Computed values

* I5 In1 Pb2(211) surface (space group I4/mcm, tetragonal): r²SCAN+rVV10 surface energy 0.27 J/m²
* Ga16 Pd7 Sc6 (space group Fm-3m, cubic): r2SCAN bulk modulus 114 GPa
* Ge1 Hf2 (space group Pnma, orthorhombic): r2SCAN energy of the cheapest swap of two unlike atoms 2.74 eV
* Al1 In7 Sb8 (space group F-43m, cubic), interstitial Au atom (Au$_{\mathrm{i}}$): a hydrogen-like model (on r²SCAN+rVV10's band mass) (remark: a hydrogen-like estimate) defect's donor level, below the conduction-band bottom 0.00 eV, defect's deepest level, from the nearer band edge 0.00 eV
* Pd5 Te6(021) surface (space group C2/m, monoclinic): r2SCAN surface energy 0.29 J/m²
* Li4 O10 V5 (space group P1, triclinic): r²SCAN+U volume 9.4 Å³ per atom
* Cd1 Mg1 Te4 Zn2 (space group I-4, tetragonal): r2SCAN formation energy -0.68 eV per atom
* O6 V1 W2 (space group P4$_2$/mnm, tetragonal): r2SCAN magnetic moment 0.00 μB per atom
* PbS (space group Cmcm): vdW-DF3-opt2 formation energy -0.56 eV per atom; vs experimental value: PbS (Fm-3m): formation enthalpy -100.4 kJ/mol (298 K)
* Al1 Cd1 Cu1 Te3 (space group Cm, monoclinic): r2SCAN volume 29.8 Å³ per atom
* AuCr7N16 (space group Amm2): r2SCAN formation energy -0.01 eV per atom
* Bi2 Ga1 La1(30-31) surface (space group P6/mmm, hexagonal): RPBE (remark: on (30−31), next to La) energy of CO2's fragments side by side in RPBE -1.02 eV
* In1 O1 Pr3 (space group Pm-3m, cubic): r2SCAN bulk modulus 77 GPa
* La9 Ni5 O19 (space group Fmm2, orthorhombic): a learned potential, on slabs that it relaxed and DFT didn't mean surface energy of the equilibrium shape, from slabs that a learned potential relaxed and DFT didn't 1.272 J/m², share of the equilibrium shape on its main form of face, from slabs that a learned potential relaxed and DFT didn't 28 %, flatness of the equilibrium shape, from slabs that a learned potential relaxed and DFT didn't 1.01, elongation of the equilibrium shape, from slabs that a learned potential relaxed and DFT didn't 1.01, sphericity of the equilibrium shape, from slabs that a learned potential relaxed and DFT didn't 0.95
* Cu3 Ga2 O18 Se6 (space group P2$_1$/c, monoclinic): r2SCAN volume 13.1 Å³ per atom; vs experimental value: volume 13.08 Å³/atom (293 K, diffraction)
* Fe6 Ga5 (space group C2/m, monoclinic): r2SCAN bulk modulus 136 GPa
* rock-salt zinc selenide: r2SCAN magnetic moment 0.00 μB per atom
* In2(CN2)3 (space group R-3c), (01-12) surface: r2SCAN surface energy 0.49 J/m²
* Ag1 Cu1 Sn1 Te4 Zn1 (space group I-4, tetragonal): r²SCAN+rVV10 volume 29.9 Å³ per atom
* B4 Mo1 Ti3(101) surface (space group Pm, monoclinic): the study of adsorption in HSE06 (starting from r²SCAN's structures) adsorption energy of H by HSE06 -1.49 eV
* Ba8LaCr7F40 (space group P1): r²SCAN+U calculated band gap with spin-orbit coupling 3.81 eV
* La1 Ni1 P1(10-14) surface (space group P6$_3$/mmc, hexagonal): the study of adsorption in HSE06+D4 (starting from r²SCAN's structures) adsorption energy of COOH by HSE06+D4 -2.59 eV, adsorption energy of COOH less that of HCOO by HSE06+D4 0.64 eV, adsorption energy of HCOO by HSE06+D4 -3.23 eV
* Ag1 Cd2 In1 Se4(110) surface (space group I-42m, tetragonal): r2SCAN surface energy 0.36 J/m²
* Ga2 Sc1 Zr2 (space group P4/mbm, tetragonal): r2SCAN shear modulus 68 GPa, Young's modulus 167 GPa
* Si4 Y5 (space group Pnma, orthorhombic): r2SCAN shear modulus 45 GPa, Young's modulus 114 GPa
* strontium peroxide (SrO$_2$) (space group I4/mmm, tetragonal): HSEsol volume 13.4 Å³ per atom; vs experimental value: volume 13.76 Å³/atom (diffraction)
* Cr1 Fe1 O6 Te1 (space group P4$_2$nm, tetragonal): r2SCAN magnetic moment 0.22 μB per atom
* Cr1 O6 Ta1 Ti1 (space group P4$_2$nm, tetragonal): r²SCAN+U largest atomic moment 2.42 μB, magnetisation 0.00 T, lead of parallel spins over the best other order -3 meV per magnetic atom
* cadmium oxide (CdO) (space group Fm-3m, cubic): r2SCAN density 8.18 g/cm³, energy above competing phases -339 meV/atom, cohesive energy 3.21 eV/atom; vs experimental value: density 8.2386 g/cm³ (rock salt, 300 K, X-ray density), cohesive energy 148 kcal/mol (six-coordinate structure)
* TaPd2 (space group Immm), (001) surface: r2SCAN work function 4.76 eV
* Mo12 Nb1 O48 Sc7 (space group P1, triclinic): HSEsol calculated band gap 0.68 eV
* La3Ir2Cu (space group Pnma): r2SCAN shear modulus 19 GPa, Young's modulus 52 GPa